{"compound": "In₃AlP₄ (112̄0) surface", "space_group": "R3̄m, #166", "system": "7.6 Å film", "method": "DFT-HSE06", "calculated band gap [eV]": 0.0, "experiment": "In3AlP4 (alloy, P63mc): band gap = 2.05 eV (nanostructure, 300 K, cathodoluminescence)"}
{"compound": "KRbCdSiS₄", "space_group": "I222, #23", "method": "DFT-r2SCAN", "calculated band gap [eV]": 3.5}
{"compound": "Fe2PtPd", "space_group": "P4/mmm", "system": "(110) surface, 9.5 Å film", "method": "DFT-HSE06", "calculated band gap [eV]": 0.0}
{"compound": "chalcopyrite CdSiAs₂", "method": "GW (G0W0 from r2SCAN)", "calculated band gap [eV]": 1.5, "experiment": "band gap = 1.55 eV (chalcopyrite)"}
{"compound": "Si2C", "space_group": "P2/m", "system": "(010) surface, 7.7 Å film", "method": "DFT-HSE06", "calculated band gap [eV]": 0.0}
{"compound": "InBN₂", "space_group": "I4̄2d, #122", "method": "DFT-HSE06", "calculated band gap [eV]": 3.1}
{"compound": "WMo (100) surface", "space_group": "P4/nmm, #129", "system": "8.9 Å film", "method": "DFT-r2SCAN", "calculated band gap [eV]": 0.0}
{"compound": "MoP", "space_group": "P-6m2", "method": "DFT-HSE06", "calculated band gap [eV]": 0.0, "experiment": "band gap = 0 eV (a metal, no gap)"}
{"compound": "MgCd₂SSe₂", "space_group": "Cmc2₁, #36", "method": "DFT-HSE06", "calculated band gap [eV]": 2.4}
{"compound": "AcSCl (110) surface", "space_group": "F4̄3m, #216", "system": "12.3 Å film", "method": "DFT-HSE06", "calculated band gap [eV]": 4.2}
{"compound": "Ta₄Nb₃VW₄Mo₄", "space_group": "Amm2, #38", "method": "TM", "calculated band gap [eV]": 0.0}
{"compound": "Rb₂NaLiTe₂", "space_group": "P4̄m2, #115", "method": "DFT (LDA)", "calculated band gap [eV]": 2.1}
{"compound": "NaIBr₂ (112̄0) surface", "space_group": "P6₃/mmc, #194", "system": "4.6 Å film", "method": "DFT-HSE06", "calculated band gap [eV]": 3.1}
{"compound": "La₃Pd₂Au₃ (110) surface", "space_group": "Cmcm, #63", "system": "7.7 Å film", "method": "DFT-HSE06", "calculated band gap [eV]": 0.0}
{"compound": "Fe3As", "space_group": "Pm-3m", "method": "WC", "calculated band gap [eV]": 0.0}
{"compound": "Ti2RhN", "space_group": "R-3m", "method": "DFT-r2SCAN", "calculated band gap [eV]": 0.0}
{"compound": "Cs₂K₂Mg₄SbAs₃", "space_group": "I4mm, #107", "method": "DFT-HSE06", "calculated band gap [eV]": 1.6}
{"compound": "TaRu₃Si₂ (110) surface", "space_group": "P4/mmm, #123", "system": "8.2 Å film", "method": "DFT-HSE06", "calculated band gap [eV]": 0.0}
{"compound": "LaCuAlSi₂ (100) surface", "space_group": "I4̄m2, #119", "system": "4.1 Å film", "method": "HSEsol", "calculated band gap [eV]": 0.0}
{"compound": "Au₅Ag₄Zn", "space_group": "P4/mmm, #123", "method": "vdW-DF3-opt1", "calculated band gap [eV]": 0.0}
{"compound": "wolframite-type GaTaO₄ (010) surface", "system": "11.2 Å film", "method": "DFT-HSE06", "calculated band gap [eV]": 4.9, "experiment": "bulk GaTaO4 (P2/c): band gap = 4.61 eV (powder, diffuse reflectance)"}
{"compound": "MgPtSn (101̄0) surface", "space_group": "P6̄2m, #189", "system": "4.3 Å film", "method": "r2SCAN+D3(BJ)", "calculated band gap [eV]": 0.0}
{"compound": "LaRhSn₂ (001) surface", "space_group": "Cmcm, #63", "system": "6.9 Å film", "method": "DFT-r2SCAN", "calculated band gap [eV]": 0.0}
{"compound": "HfPt₂S₆", "space_group": "R3̄, #148", "system": "freestanding sheet, 1 layer", "method": "HISS+SOC", "calculated band gap [eV]": 2.8}